Computed values

Crystal	Space group	System	Functional	Remark	Result	observed
Ruddlesden-Popper Sr2TiO4	I4/mmm	Ru substituting for Ti, 1 in 5	r²SCAN+rVV10	-	net spin moment of the cell 2 μB; largest spin moment on one atom 1.461 μB	-
ScMnRh2	Fm-3m	(110) surface, 4.4 Å film	GGA-PBEsol	-	surface energy 1.8 J/m2	-
monoclinic La1 S4 Tl2 Y1	P2/m, monoclinic	neutral Tl-on-La antisite (TlLa), 32-atom supercell, referenced to the pure elements	GGA-PBEsol	-	defect formation energy 5.5 eV	-
monoclinic Al3 Ga1 In4 N8	Pm, monoclinic	neutral Ga-on-In antisite (GaIn) (site 4 of 4), 32-atom supercell, referenced to the pure elements	PET-OMat-S (machine-learned potential)	-	defect formation energy -1.3 eV	-
trigonal Nb4 S1 Se7	P3m1, trigonal	-	r²SCAN+rVV10	-	density of states within about 0.4 eV of the Fermi level 0.536 states/eV per atom; energy of mixing from NbSe2 and NbS2 in the P-3m1 structure 0.487 meV/atom	-
monoclinic Hg1 Se1 Te7 Zn7	Pm, monoclinic	neutral Zn vacancy (VZn) (site 7 of 7), 32-atom supercell, referenced to the pure elements	r²SCAN	doubtful	defect formation energy 2.2 eV	-
rhombohedral Cd5 Hg3 S4 Se4	R3m, rhombohedral	neutral Hg interstitial (Hg_i), 48-atom supercell, referenced to the pure elements	vdW-DF3-opt2	doubtful: it includes the strain energy of another functional's geometry	defect formation energy 1.9 eV	-
hexagonal Au2 Mg1 Sc1 Si2 (11-20)	P-6m2, hexagonal	film thickness 4.2 Å	HSE	-	work function 4.3 eV	-
1T-HfS2	P-3m1	Si substituting for S, 1 in 18	r²SCAN+D3(BJ)-ATM	doubtful: the moment doesn't fit the electron count, so bands are partly filled on this k-mesh	net spin moment of the cell 1.75 μB; largest spin moment on one atom 0.531 μB	-
monoclinic Co1 Mg1 Zn12	C2/m, monoclinic	neutral Co-on-Zn antisite (CoZn) (site 2 of 4), cell size N_atoms = 28	r²SCAN	-	mean outward shift of the defect site's first shell of neighbours -0.083 Å; largest shift of a host atom 0.490 Å	-
AgCuHgSiSe4	I-4	Ga substituting for Hg, 1 in 4	r²SCAN	-	calculated gap between filled and empty levels 0.000 eV	-
willemite-II Si3N4	I-43d	S substituting for N, 1 in 16	r²SCAN	-	lattice constant a 6.541 Å; mean distance from the doped site to its 3 nearest neighbours 2.111 Å; change in volume per atom 4.697 %	-
monoclinic As1 Ru1 Se1	P21/c, monoclinic	Br-on-Se substitution (BrSe), 1/12 substitution	r²SCAN	-	net spin moment of the cell 1 μB; largest spin moment on one atom 0.346 μB	-
monoclinic Al2 Cu1 Y1	C2/m, monoclinic	-	HSEsol	-	density of states within about 0.4 eV of the Fermi level 0.421 states/eV per atom	-
tetragonal Cu1 Ge2 Ir1 La1	I-4m2, tetragonal	-	HSE03	-	density of states within about 0.4 eV of the Fermi level 0.508 states/eV per atom	-
TiTaSn4	I4/mcm	neutral Sn interstitial, 24-atom cell, from the pure elements	GGA-PBEsol	-	defect formation energy 1.8 eV	-
orthorhombic La3 Pd1	Cmcm, orthorhombic	neutral La-on-Pd antisite (LaPd), cell size N_atoms = 24	r²SCAN	-	mean outward shift of the defect site's first shell of neighbours 0.229 Å; largest shift of a host atom 0.336 Å	-
monoclinic Ag2 Ca3 Zn1	C2/m, monoclinic	Cd-on-Ag substitution (CdAg), 1/8 substitution	MS-PBEl	doubtful: it includes the strain energy of another functional's geometry	substitution energy -0.1 eV	-
monoclinic Ir3 Nb2 Ru1	P2/m, monoclinic	-	r²SCAN	-	density of states within about 0.4 eV of the Fermi level 0.485 states/eV per atom	-
orthorhombic Ir1 P1 Te1 (010)	Pmn21, orthorhombic	film thickness 19.6 Å	sX-LDA	doubtful: it includes the strain energy of another functional's geometry	surface energy 1.4 J/m2	-
trigonal As3 Sc10 Se3	P31m, trigonal	neutral Sc vacancy (VSc) (5-fold site), 48-atom supercell, referenced to the pure elements	HSE	doubtful: it includes the strain energy of another functional's geometry	defect formation energy 1.3 eV	-
Pd7In	I4/mmm	(100) surface, 9.8 Å film	HSE	-	calculated band gap 0.0 eV	-
tetragonal Au1 Ca2 Ga1	P4/mmm, tetragonal	neutral Au-on-Ca antisite (AuCa), 32-atom supercell, referenced to the pure elements	SCAN+rVV10	doubtful: it includes the strain energy of another functional's geometry	defect formation energy 0.7 eV	-
monoclinic Cr1 Cu2 Ga1 O4	C2/m, monoclinic	Zn-on-Cu substitution (ZnCu), 1/8 substitution	HSE	-	calculated widest gap near the Fermi level 1.599 eV; calculated gap between filled and empty levels 0.777 eV; net spin moment of the cell 1 μB; largest spin moment on one atom 2.618 μB	CuGa0.5Cr0.5O2 (alloy, rhombohedral delafossite, R-3m): optical gap 3.13 eV (film, 300 K, UV-Vis transmittance)